crystal, symmetry, system, functional, result, observed
ZrSiS, "P4/nmm, No. 129", -, PBEsol, logarithmic mean energy of the phonons that couple 29.7 meV; product of λ and the phonons' mean square energy 136 meV², -
RbHfBO4, "P-62m, No. 189", temperature: 300, "Boltzmann equation in PET-MAD, on a structure that the potential relaxed and DFT didn't", "mean width of the phonons, as a share of their frequency, at 300 K by the Boltzmann equation in a learned potential 12.6 %", -
LiIr2Ga, Fm-3m, -, PBEsol, density 15.01 g/cm³; states at Fermi level 0.78 per eV per atom, -
SmAgSe2, "P3m1, No. 156", -, "r2SCAN+rVV10, averaged at 300 K", mean hole mass 0.82 mₑ, -
AlSb2S4Cl, "C2/m, No. 12", -, r2SCAN+rVV10, "lowest optical vibration at Γ 55 cm⁻¹; highest vibration at Γ, with the longitudinal shift 385 cm⁻¹; mean frequency of the polar vibrations 98 cm⁻¹", -
rhombohedral FeF3, R-3c, -, r2SCAN+U, volume 12.8 Å³ per atom, volume 12.98 Å³/atom (diffraction)
Sc3AuBe3Si2, "P-62m, No. 189", -, PBEsol, phonon-limited resistivity at 300 K along the best direction 11.29 μΩ cm; ratio of the highest to the lowest resistivity by direction 2.06; phonon-limited resistivity at 77 K by Ziman's formula 1.52 μΩ cm; rise of the phonon-limited resistivity with temperature at 300 K 0.43 % per K; Drude lifetime of the electrons at 300 K 36.7 fs; plasma energy in PBEsol 2.78 eV, -
SrF2, "Pnma, No. 62", -, HSE06, net moment 0.00 μB per atom, -
DyCuOSe, "P4/nmm, No. 129", -, r²SCAN, energy of formation -2.21 eV per atom, -
Pd2Al, Pnma, -, rev-vdW-DF2, density 9.18 g/cm³; energy above competing phases -29 meV/atom; states at Fermi level 0.41 per eV per atom, density 9.339 g/cm³ (X-ray)
thorutite (ThTi2O6), -, -, r²SCAN, static permittivity 31.2, -
Li2PtP, "P3m1, No. 156", -, "phonons alone in r2SCAN, at 300 K", mean free path of electrons at 300 K in r2SCAN 6.4 nm, -
NaMn2As2, "I4/mmm, No. 139", -, r²SCAN, "lowest optical vibration 100 cm⁻¹; highest vibration at Γ, without the longitudinal shift 248 cm⁻¹; frequency of Na in step with its own copies 107 cm⁻¹", -
Na2MgF4, "Pbca, No. 61", -, r2SCAN+rVV10, energy of formation -3.36 eV per atom, -
CdBeF4, "I41/a, No. 88", -, HSE06, computed band gap 6.99 eV, -
MgHfN2, "R-3m, No. 166", -, PBEsol, rise of pressure for each kelvin at fixed volume and 300 K by PBEsol 5.05 MPa/K, -
NH4GaF4, "I-4c2, No. 120", -, HSE06, computed band gap 8.07 eV, -
Li2SnO3, C2/c, -, r²SCAN, volume 9.7 Å³ per atom, -
K4NbSe4F, "P-43m, No. 215", -, "an independent-particle absorption spectrum (r2SCAN, shifted to HSE06's gap)", birefringence at 589 nm 0.000; refractive index at 589 nm 2.16; computed height of the onset of absorption above the band gap 0.13 eV, -
perovskite NaMgF3, "Pnma, No. 62", -, r²SCAN, static permittivity 6.8, -
MnFeIr4, "P4/mmm, No. 123", "double counting: fixed, kelvin: 600", PBEsol+DMFT at 600 K with a fixed double counting, "magnetic ions' share of the states at the poorer edge of the gap by DMFT, taken as 0 if there is no gap or a wide band sets it 0.0 %", -
AlOI, Pmmn, -, r2SCAN+rVV10, "highest vibration at Γ, without the longitudinal shift 718 cm⁻¹", -
Nb2TeO7, "P21/c, No. 14", -, r2SCAN+D4, "lowest optical vibration at Γ 30 cm⁻¹; highest vibration at Γ, with the longitudinal shift 946 cm⁻¹; least principal static permittivity 15.30", -
CsTh2Te6, "Amm2, No. 38", -, r2SCAN+rVV10, share of sunlight that a flat surface absorbs 63 %; plasmonic quality −ε1/ε2 at 633 nm 0.00; reflectance at 633 nm 32 %; transmittance of daylight through a film 200 nm thick 5 %; contrast of the reflectance between polarisations at 633 nm 17 points, -
Pd3Se, "I-42m, No. 121", -, r2SCAN+rVV10, net moment 0.00 μB per atom, -
LaPt2Si2, "P4/nmm, No. 129", -, r²SCAN, "highest vibration at Γ, without the longitudinal shift 342 cm⁻¹; lowest optical vibration 60 cm⁻¹; frequency of La in step with its own copies 116 cm⁻¹", -
Na5AgSb2S6, Pm, -, HSE06, net moment 0.00 μB per atom, -
La2O2Te, "I4/mmm, No. 139", temperature: 300, r²SCAN, share of the heat-carrying phonons' scattering that is by four-phonon collisions at 300 K by the Boltzmann equation in r2SCAN 13 %; free path beyond which half of the heat is carried at 300 K by the Boltzmann equation in r2SCAN 25.3 nm, -
β-MgAgSb, P4/nmm, -, r²SCAN, density 6.34 g/cm³; energy above competing phases 46 meV/atom; cohesive energy 2.62 eV/atom; states at Fermi level 0.10 per eV per atom, -
CaNH, R3m, -, r2SCAN+rVV10, energy of formation -0.94 eV per atom, -
YMgHg2, "Fm-3m, No. 225", -, r²SCAN, energy of formation -0.52 eV per atom, -
BaAg2Te2, "Pnma, No. 62", -, r2SCAN+rVV10, net moment 0.00 μB per atom, -